Simulation summary

HSE06 gives Sc4GeO8 (C2/m) an atomic volume of 12 Å³ per atom. r²SCAN+rVV10 predicts that InGaWO6 (P-421m) has an atomic volume of 11 Å³ per atom. PET-MAD-S 1.6 (machine-learned potential) predicts that Pb3Sn2S3TeSe (Cm) has an atomic volume of 28 Å³ per atom. r2SCAN gives Y2PtAl (P4/mmm) an atomic volume of 22 Å³ per atom. r2SCAN gives NdTe2 (P4/nmm) an atomic volume of 31 Å³ per atom. Experimentally, it has a volume of 29.30 Å³/atom (diffraction). vdW-DF3-opt2 gives Sr2NiH4 (I4/mmm) an atomic volume of 14 Å³ per atom. WC predicts that ZnCdSn2Sb4 (I-4) has an atomic volume of 33 Å³ per atom. r²SCAN+D3(BJ) gives δ-GaSe an atomic volume of 24 Å³ per atom. When it is measured, the volume is 24.41 Å³/atom (diffraction). PET-MAD-S 1.6 (machine-learned potential) predicts that W6Si3CN2 (P2) has an atomic volume of 13 Å³ per atom. AM05 gives Zn2PBr (I-42d) an atomic volume of 24 Å³ per atom. PBEsol gives Ni3GeSi (P-6m2) an atomic volume of 12 Å³ per atom. PET-OMat-S (machine-learned potential) gives CuAu3Ag2Zn8 (Pm) an atomic volume of 17 Å³ per atom. PET-MAD-S 1.6 (machine-learned potential) predicts that Zr2Ti2Zn2GaSi (C222) has an atomic volume of 17 Å³ per atom. r2SCAN gives CaMgLa4Se5S (Pm) an atomic volume of 26 Å³ per atom. Stillinger-Weber (force field) gives Cd4Hg2SeSTe4 (C222) an atomic volume of 31 Å³ per atom. HSE06 predicts that Nb6CuP2 (P-62m) has an atomic volume of 16 Å³ per atom. HSE06+D3 gives In5GaTeSe5 (Cm) an atomic volume of 30 Å³ per atom. PBEsol predicts that VFe2S4 (Pm) has an atomic volume of 15 Å³ per atom. r2SCAN gives Sc2NiPtSe7 (Imma) an atomic volume of 21 Å³ per atom. MACE-MPA-0 (machine-learned potential) predicts that AlB2-type VB2 (P6/mmm) has an atomic volume of 8 Å³ per atom. Experimentally, it has a volume of 7.82 Å³/atom (diffraction). SevenNet-0 (machine-learned potential) gives InCrO3 (R-3) an atomic volume of 12 Å³ per atom. PBEsol gives Li3In2 (R-3m) an atomic volume of 18 Å³ per atom. In the lab, Li3In2 (R-3m) shows a volume of 19.18 Å³/atom (diffraction). PET-OMat-S (machine-learned potential) predicts that SnGe (P21) has an atomic volume of 27 Å³ per atom. PBEsol predicts that CoAg2Al2 (Fmmm) has an atomic volume of 15 Å³ per atom. PET-OMat-S (machine-learned potential) predicts that Ti8CuNi2Pt (I4/mmm) has an atomic volume of 15 Å³ per atom. PET-OMat-S (machine-learned potential) gives InAlSe3 (Cc) an atomic volume of 29 Å³ per atom. PBEsol predicts that Cu4PtAg4 (I4/mmm) has an atomic volume of 14 Å³ per atom. MACE-MPA-0 (machine-learned potential) predicts that La2SeS3 (Pc) has an atomic volume of 24 Å³ per atom. r2SCAN gives MgIn7La4Pt2Li2 (P1) an atomic volume of 24 Å³ per atom. PBEsol predicts that La2Pd4P3 (I-4m2) has an atomic volume of 18 Å³ per atom. MACE-MPA-0 (machine-learned potential) predicts that W5Mo4 (I4/mmm) has an atomic volume of 16 Å³ per atom. MACE-MPA-0 (machine-learned potential) predicts that HfMoSi (P-62m) has an atomic volume of 16 Å³ per atom.